{"compound": "dyscrasite (Ag3Sb)", "space_group": "Pmm2", "experimental value": "volume = 18.69 Å³/atom (diffraction)", "method": "LDA", "volume [Å³/atom]": 18}
{"compound": "FeMnPdPt", "space_group": "Pmm2", "method": "PBEsol", "remark": "not the ground state", "density [g/cm³]": 12.39, "mean distance to the nearest neighbour [Å]": 2.664, "lattice constant a [Å]": 2.750, "lattice constant b [Å]": 3.663, "lattice constant c [Å]": 5.485, "mean distance from the Pt site to its 12 nearest neighbours [Å]": 2.693}
{"compound": "Fe2Co2N", "space_group": "P4/mmm", "system": "-2.4% biaxial strain in the (001) plane", "method": "PBE", "lattice constant a [Å]": 3.693, "lattice constant c [Å]": 3.742, "density [g/cm³]": 7.924, "mean distance to the nearest neighbour [Å]": 2.004, "shortest distance from Co to its first shell of neighbours [Å]": 1.871, "longest distance from Co to its first shell of neighbours [Å]": 2.629}
{"compound": "HLaO2", "space_group": "P21/m", "system": "-4.5% equibiaxial strain in (001)", "method": "PBEsol", "mean electron effective mass [m_e]": 0.61}
{"compound": "Br2Cd3Cl2F2", "space_group": "Fmmm", "system": "+1% strain along [001], no Poisson relaxation", "method": "LDA", "calculated band gap [eV]": 2.2}
{"compound": "AlGa3N4", "space_group": "P3m1", "system": "-1.5% uniaxial deformation along [11-20]", "method": "r2SCAN", "volume [Å³/atom]": 11}
{"compound": "rhombohedral Al4C3", "space_group": "R-3m", "system": "-0.8% equibiaxial strain in (0001)", "experimental value": "unstrained Al4C3 (R-3m): volume = 11.42 Å³/atom (diffraction)", "method": "PBE", "volume [Å³/atom]": 11}
{"compound": "HfMo2N6W3", "space_group": "C2/m", "method": "SevenNet-0 (machine-learned potential)", "formation energy [eV/atom]": -0.6}
{"compound": "BaPbS6Ti2", "space_group": "P4/mmm", "method": "PW91", "density of states within about 0.2 eV of the Fermi level [states/eV per atom]": 0.289}
{"compound": "N5Ta2W3", "space_group": "P-6m2", "method": "PBE", "density of states within about 0.2 eV of the Fermi level [states/eV per atom]": 0.354}
{"compound": "Li3As", "space_group": "P6/mmm", "method": "PBEsol", "remark": "without LO-TO splitting", "highest zone-center phonon frequency [cm-1]": 505}
{"compound": "TlTiOSe", "space_group": "Pmm2", "method": "r2SCAN", "density of states within about 0.2 eV of the Fermi level [states/eV per atom]": 0.360, "mean Fermi velocity [10⁵ m/s]": 4.029, "spin polarisation near the Fermi level [%]": 46.56, "largest spin moment on one atom [μB]": 0.385}